First-principles data

Calculations on the (110) surface of zinc-blende BP (space group F-43m) (20.9 Å film) with vdW-DF-C09 yield an E_vac − E_CBM of 5.1 eV.

Calculations on Bi4Pt4Gd3La (space group P-43m) with SevenNet-0+D3(BJ) (machine-learned potential) yield a shear sound speed (polycrystalline) of 1.461 km s⁻¹ and a θ_D^el of 166.5 K.

With GGA-PBEsol, we obtain for an Al2GaInN4(010) slab (space group Cm) (slab thickness = 6.5 Å) a surface energy γ of 1.8 J m⁻².

With GGA-PBEsol, we obtain for the (110) surface of K2NaAlF6 (space group Fm-3m) (11.5 Å film) an E_vac − E_CBM of 1.9 eV.

Calculations on a MoTaV2C4(010) slab (space group C2/m) (slab thickness = 6.0 Å) with vdW-DF-cx yield a DOS near E_F (about ±0.2 eV) of 0.677 states/eV per atom.

Calculations on MgPbSeTe (space group R3m) with r²SCAN (remark: doubtful) yield an electron band mass of 0.24 m_0.

Calculations on Ti4HgPbC2 (space group P-6m2) with r²SCAN (remark: doubtful: it includes the strain energy of another functional's geometry) yield a formation energy from the elements of -0.7 eV/atom.

With optB86b-vdW, we obtain for an Al3Cu2Ni(10-10) slab (space group P-3m1) (slab thickness = 7.1 Å) an electron work function of 4.4 eV.

With HSE06, we obtain for YLaO3 (space group C2/m) a computed smallest direct gap of 5.526 eV.

With r²SCAN, we obtain for a Mo2WNb(010) slab (space group Cmm2) (slab thickness = 6.8 Å) an electron work function of 4.8 eV.

With r²SCAN, we obtain for the (001) surface of Pt2Mo-type VNi2 (space group Immm) (18.8 Å film) (remark: doubtful: it includes the strain energy of another functional's geometry) a surface energy γ of 3.0 J m⁻².

Calculations on a 4H-Ag(0001) slab (slab thickness = 16.7 Å) with GGA-PBE yield an electron work function of 4.4 eV. As measured, Ag (Fm-3m) has a work function of 4.7 eV (photoelectric).

Calculations on Sn2Si3GeN8 (space group Pm) with r²SCAN yield a formation energy from the elements of -0.5 eV/atom.

Calculations on PbKBr3 (space group Amm2) with GGA-PBEsol yield a volume of 37 Å³/atom.

Calculations on a two-dimensional crystal of Sn2TaS5Se with GGA-PBEsol yield a computed E_gap of 0.0 eV.

With GGA-PBE, we obtain for a MoWGe2Si2(110) slab (space group P4mm) (slab thickness = 4.6 Å) a nearest-neighbor distance averaged over all atoms of 2.550 Å, a vertical distance between the film's topmost and bottommost nuclei of 3.178 Å and a shortest interatomic contact of 2.500 Å.

With GGA-PBE, we obtain for the neutral Ti_Mo defect in MoTiN (space group P3m1) (27 atoms per supercell, pure elements as reference) (remark: doubtful: it includes the strain energy of another functional's geometry) a defect formation enthalpy ΔH_f of -1.7 eV.

Calculations on a NiCoGeSi(100) slab (space group P21) (slab thickness = 13.5 Å) with LDA yield a DOS near E_F (about ±0.2 eV) of 0.439 states/eV per atom.

With GGA-PBEsol, we obtain for C substituting for N (next to 3 Si) in Ge3Si3N8 (space group P-6) (1 in 16) a unit-cell edge length a of 7.929 Å, a c of 3.002 Å, an average distance from the impurity site to the 3 nearest atoms of 1.826 Å and a volume change per atom of 1.504 %.

Calculations on Zn substituting for Al (site 3 of 3) in ZrAl3 (space group C2/m) (1 in 24) with GGA-PBEsol yield a substitutional energy of 0.2 eV.

With PET-MAD-S 1.6 (machine-learned potential), we obtain for a neutral Se-on-S antisite in Cd2SSe (space group P3m1) (36-atom cell, from the pure elements) a defect formation enthalpy ΔH_f of 0.1 eV.

With GGA-PBE, we obtain for C substituting for N (next to 4 In and 2 Sc) in Sc2InN3 (space group I4/mmm) (1 in 15) (remark: doubtful) a substitutional energy of 3.2 eV.

With r2SCAN+D3(BJ)-ATM, we obtain for Mo2Re2S3Se2Te3 (space group Cm) (remark: doubtful: it includes the strain energy of another functional's geometry) a formation energy from the elements of -0.4 eV/atom.

Calculations on the neutral V_In defect (site 2 of 2) in InScYN3 (space group P3m1) (36-atom simulation cell) with r2SCAN+rVV10 (remark: doubtful: the moment doesn't fit the electron count, so bands are partly filled on this k-mesh) yield a cell spin magnetic moment of 1.94 μB and a highest spin magnetic moment among all atomic sites of 0.371 μB.

Calculations on the neutral Al_Sb defect in AlIn3As3Sb (space group R3m) (32 atoms per supercell, pure elements as reference) with PBE+D4 (remark: doubtful: it includes the strain energy of another functional's geometry) yield a defect formation enthalpy ΔH_f of 1.2 eV.

Calculations on a sheet of In2AlGa3Se4S2 with PBE+D3(BJ) (remark: doubtful) yield an E_vac − E_CBM of 3.9 eV.

With PBE+D3(BJ), we obtain for VInSe4 (space group Pmn21) a volume of 22 Å³/atom.

With LDA (VWN), we obtain for a two-dimensional crystal of 2H-MoTe2 (1L nanosheet) a computed E_gap of 1.1 eV. Experimentally, MoTe2 (P63/mmc) has an optical gap of 1.1 eV (nanostructure, 1 layer, absorption spectrum).

Calculations on the neutral In_Sc defect (site 2 of 2) in InSc4N5 (space group R-3m) (30-atom simulation cell) with GGA-PBEsol yield a mean radial shift ⟨Δr⟩ of the defect's first neighbours (negative if inward) of 0.075 Å and a largest atomic shift in the host crystal of 0.075 Å.

Calculations on a Si3CGe2(11-20) slab (space group P3m1) (slab thickness = 9.1 Å) with PET-MAD-S 1.6 (machine-learned potential) yield a surface energy γ of 0.7 J m⁻².

Calculations on a Ga2InN3(100) slab (space group Cmc21) (slab thickness = 14.9 Å) with GGA-PBEsol yield an E_vac − E_CBM of 4.9 eV.

With PBE+D3(BJ), we obtain for the N_O defect (site 1 of 2) in Al3GaO6 (space group R3) (1 in every 24 substituted) (remark: doubtful: it includes the strain energy of another functional's geometry) a substitutional energy of 5.1 eV.